Calculated properties

r2SCAN gives trigonal CN₅V₅Zr in P3m1 a lattice constant a of 2.848 Å, a lattice constant c of 15.67 Å, a density of 6.455 g/cm³, a mean distance to the nearest neighbour of 2.067 Å, a shortest distance from N to its first shell of neighbours of 2.036 Å and a longest distance from N to its first shell of neighbours of 2.498 Å.
PBEsol gives orthorhombic ordered Mg₀.₂Cd₀.₄Zn₀.₄Te in Imm2 a lattice constant a of 4.447 Å, a lattice constant b of 4.453 Å, a lattice constant c of 31.76 Å, a density of 5.375 g/cm³, a mean distance to the nearest neighbour of 2.705 Å and a shortest distance from Mg to its first shell of neighbours of 2.768 Å.
PBE predicts that Y2RhZn in P4/mmm (+1.5% biaxial strain in the (001) plane) has a lattice constant a of 3.558 Å, a lattice constant c of 6.900 Å, a density of 6.577 g/cm³, a mean distance to the nearest neighbour of 3.029 Å, a shortest distance from Y to its first shell of neighbours of 3.007 Å and a longest distance from Y to its first shell of neighbours of 3.609 Å.
PBEsol predicts that Sc4IrPtGa2 in R-3m (+1.6% biaxial strain in the (0001) plane) has a lattice constant a of 4.695 Å, a lattice constant c of 22.38 Å, a density of 8.239 g/cm³, a mean distance to the nearest neighbour of 2.781 Å, a shortest distance from Sc to its first shell of neighbours of 2.761 Å and a longest distance from Sc to its first shell of neighbours of 2.878 Å.
PBEsol gives Na3BiO4 in Cmmm (-2.4% biaxial strain in the (001) plane) a lattice constant a of 6.551 Å, a lattice constant b of 9.181 Å, a lattice constant c of 3.343 Å, a density of 5.647 g/cm³, a mean distance to the nearest neighbour of 2.200 Å and a shortest distance from Na to its first shell of neighbours of 2.301 Å.
PBE predicts that tetragonal calcium aluminum hafnium oxide (CaAl₂HfO₆) in P4/mmm (at 6 GPa) has a lattice constant a of 3.633 Å, a lattice constant c of 7.315 Å, a density of 6.337 g/cm³, a mean distance to the nearest neighbour of 1.962 Å and a mean distance from the Ca site to its 12 nearest neighbours of 2.679 Å.
r2SCAN gives tetragonal CaSnPb₂ intermetallic in P4/mmm a lattice constant a of 4.861 Å, a lattice constant c of 4.877 Å, a density of 8.260 g/cm³ and a mean distance to the nearest neighbour of 3.437 Å.
Experiment gives unstrained Rb2PbO3 (Pnma) a density of 5.69 g/cm³ (directly measured, not X-ray density). PBEsol gives Rb2PbO3 in Cmcm (-0.8% uniaxial strain along [100]) a lattice constant a of 10.70 Å, a lattice constant b of 7.496 Å, a lattice constant c of 6.027 Å, a density of 5.858 g/cm³, a mean distance to the nearest neighbour of 2.318 Å and a shortest distance from Pb to its first shell of neighbours of 2.031 Å.
PBE+D3(BJ) gives rhombohedral Al₂MgS₂Se₂ in R3̄m a lattice constant a of 3.785 Å, a lattice constant c of 37.36 Å, a density of 3.228 g/cm³, a mean distance to the nearest neighbour of 2.302 Å, a shortest distance from Mg to its first shell of neighbours of 2.557 Å and a longest distance from Mg to its first shell of neighbours of 2.557 Å.
Experimentally, Ga2O3 (R-3c) has a = 4.982, c = 13.433 Å (powder) and a density of 6.44 g/cm³ (corundum, calculated from unit cell). PBE predicts that α-gallium oxide in R3̄c has a lattice constant a of 5.066 Å, a lattice constant c of 13.64 Å, a density of 6.160 g/cm³, a mean distance to the nearest neighbour of 1.955 Å, a shortest distance from O to its first shell of neighbours of 1.955 Å and a longest distance from O to its first shell of neighbours of 2.108 Å.
PBEsol predicts that rhombohedral F₂H₂InLi in R3m (at 8 GPa) has a lattice constant a of 3.793 Å, a lattice constant c of 13.95 Å, a density of 4.638 g/cm³ and a mean distance to the nearest neighbour of 1.849 Å.
LDA gives monoclinic tantalum vanadium oxide (Ta₃VO₁₀) in Pm a lattice constant a of 3.848 Å, a lattice constant b of 3.753 Å, a lattice constant c of 12.61 Å, a density of 6.875 g/cm³, a mean distance to the nearest neighbour of 1.844 Å and a β of the conventional cell of 90.39 °.
LDA gives orthorhombic ordered Mg₀.₅Zn₀.₅F₂ in Cmmm (-0.8% uniaxial strain along [010]) a lattice constant a of 6.473 Å, a lattice constant b of 6.454 Å, a lattice constant c of 3.059 Å, a density of 4.306 g/cm³, a mean distance to the nearest neighbour of 1.959 Å and a shortest distance from Mg to its first shell of neighbours of 1.939 Å.
Experimentally, YNi2Si2 (I4/mmm) has a = 3.955, c = 9.568 Å (powder, X-ray diffraction). PBEsol predicts that YNi2Si2 in I4/mmm has a lattice constant a of 3.925 Å, a lattice constant c of 9.450 Å, a density of 5.988 g/cm³, a mean distance to the nearest neighbour of 2.428 Å, a shortest distance from Si to its first shell of neighbours of 2.279 Å and a longest distance from Si to its first shell of neighbours of 2.408 Å.
PBEsol predicts that tetragonal strontium titanium niobium oxide (Sr₂TiNbO₆) in I4/m (-3% biaxial strain in the (001) plane) has a lattice constant a of 5.412 Å, a lattice constant c of 8.117 Å, a density of 5.756 g/cm³, a mean distance to the nearest neighbour of 2.077 Å, a shortest distance from Ti to its first shell of neighbours of 1.926 Å and a longest distance from Ti to its first shell of neighbours of 2.025 Å.
PBE+D3(BJ) predicts that Sn2PtSe6 in P-3m1 (at 1.5 GPa) has a lattice constant a of 3.807 Å, a lattice constant c of 16.22 Å, a density of 7.392 g/cm³, a mean distance to the nearest neighbour of 2.653 Å, a shortest distance from Se to its first shell of neighbours of 2.529 Å and a longest distance from Se to its first shell of neighbours of 2.718 Å.
r²SCAN+D3(BJ) gives orthorhombic tungsten molybdenum rhenium sulfide (WMo₂ReS₈) in Pmm2 (+3% uniaxial strain along [100]) a lattice constant a of 3.259 Å, a lattice constant b of 12.22 Å, a lattice constant c of 5.464 Å, a density of 6.245 g/cm³, a mean distance to the nearest neighbour of 2.387 Å and a shortest distance from Re to its first shell of neighbours of 2.358 Å.
r2SCAN gives InAl3AsBi3 in Cm (+1.2% biaxial strain in the (001) plane) a lattice constant a of 14.87 Å, a lattice constant b of 4.492 Å, a lattice constant c of 7.648 Å, a density of 5.937 g/cm³, a mean distance to the nearest neighbour of 2.655 Å and a shortest distance from Al to its first shell of neighbours of 2.499 Å.
PBE predicts that orthorhombic titanium tantalum molybdenum silicide (Ti₂TaMoSi₄) in Pmm2 (+1.5% biaxial strain in the (001) plane) has a lattice constant a of 3.077 Å, a lattice constant b of 8.256 Å, a lattice constant c of 4.832 Å, a density of 6.560 g/cm³, a mean distance to the nearest neighbour of 2.646 Å and a shortest distance from Ta to its first shell of neighbours of 2.693 Å.
LDA predicts that monoclinic ordered Sc₀.₈Al₀.₁In₀.₁N in P2/m (+4.5% biaxial strain in the (001) plane) has a lattice constant a of 5.676 Å, a lattice constant b of 3.276 Å, a lattice constant c of 12.54 Å, a density of 4.621 g/cm³, a mean distance to the nearest neighbour of 2.221 Å and a shortest distance from In to its first shell of neighbours of 2.299 Å.
PBEsol predicts that VMnZn6 in P4/mmm (remark: doubtful) has a lattice constant a of 3.772 Å, a lattice constant c of 7.378 Å, a density of 7.879 g/cm³, a mean distance to the nearest neighbour of 2.629 Å, a shortest distance from Mn to its first shell of neighbours of 2.620 Å and a longest distance from Mn to its first shell of neighbours of 2.667 Å.
As measured, Li2MgPb (Fm-3m) has a = 6.781 Å (Cu2MnAl type). PBE gives cubic Li₂MgPb intermetallic in Fm3̄m a lattice constant a of 6.825 Å, a density of 5.127 g/cm³ and a mean distance to the nearest neighbour of 2.955 Å.
PBEsol gives tetragonal CGeSi₂ in P4̄m2 a lattice constant a of 3.411 Å, a lattice constant c of 5.116 Å, a density of 3.927 g/cm³ and a mean distance to the nearest neighbour of 2.058 Å.
PBE gives tetragonal Hf₂Rh₃Zn₃ intermetallic in P4mm (+0.5% biaxial strain in the (001) plane) a lattice constant a of 3.997 Å, a lattice constant c of 8.031 Å, a density of 11.15 g/cm³, a mean distance to the nearest neighbour of 2.745 Å, a shortest distance from Rh to its first shell of neighbours of 2.674 Å and a longest distance from Rh to its first shell of neighbours of 2.829 Å.
PBE predicts that orthorhombic ordered Mg₀.₇₅Zn₀.₂₅O in Imm2 (+2% uniaxial strain along [100]) has a lattice constant a of 3.585 Å, a lattice constant b of 8.556 Å, a lattice constant c of 6.001 Å, a density of 3.650 g/cm³, a mean distance to the nearest neighbour of 2.031 Å and a shortest distance from Mg to its first shell of neighbours of 2.025 Å.
PBE+U predicts that tetragonal cobalt zinc oxide (Co₁₁ZnO₁₆) in P4̄m2 has a lattice constant a of 5.757 Å and a lattice constant c of 8.140 Å.
PBE predicts that tetragonal C₂MoSi in P4̄m2 (+2% biaxial strain in the (001) plane) has a lattice constant a of 3.203 Å, a lattice constant c of 4.721 Å, a density of 5.075 g/cm³, a mean distance to the nearest neighbour of 1.963 Å, a shortest distance from Mo to its first shell of neighbours of 2.048 Å and a longest distance from Mo to its first shell of neighbours of 2.048 Å.
When CuAlCl4 (P-42c) is measured, a = 5.441, c = 10.113 Å (single crystal, single-crystal X-ray diffraction). PBEsol predicts that tetragonal cuprous aluminum tetrachloride in P4̄2c has a lattice constant a of 5.408 Å, a lattice constant c of 9.872 Å, a density of 2.672 g/cm³ and a mean distance to the nearest neighbour of 2.181 Å.
PBEsol gives hexagonal ordered Mg₀.₅Zn₀.₅ in P6₃/mmc (+2% biaxial strain in the (0001) plane) a lattice constant a of 5.329 Å, a lattice constant c of 8.699 Å, a density of 4.176 g/cm³, a mean distance to the nearest neighbour of 2.767 Å, a shortest distance from Mg to its first shell of neighbours of 2.699 Å and a longest distance from Mg to its first shell of neighbours of 3.277 Å.
As measured, TiO2 (P21/c) has a density of 4.72 g/cm³ (akaogiite). PBEsol predicts that baddeleyite-type titanium dioxide in P2₁/c has a lattice constant a of 4.783 Å, a lattice constant b of 4.867 Å, a lattice constant c of 5.004 Å, a density of 4.624 g/cm³, a mean distance to the nearest neighbour of 1.914 Å and a β of the conventional cell of 100.0 °.
PBE predicts that tetragonal GaAl₂ intermetallic in I4/mmm has a lattice constant a of 2.948 Å, a lattice constant c of 11.73 Å, a density of 4.027 g/cm³ and a mean distance to the nearest neighbour of 2.848 Å.
PBE predicts that rhombohedral nickel tin arsenide (NiSnAs₂) in R3m (-2% uniaxial strain along [11-20]) has a lattice constant a of 3.998 Å, a lattice constant c of 20.59 Å, a density of 5.808 g/cm³, a mean distance to the nearest neighbour of 2.408 Å, a shortest distance from Ni to its first shell of neighbours of 2.318 Å and a longest distance from Ni to its first shell of neighbours of 2.353 Å.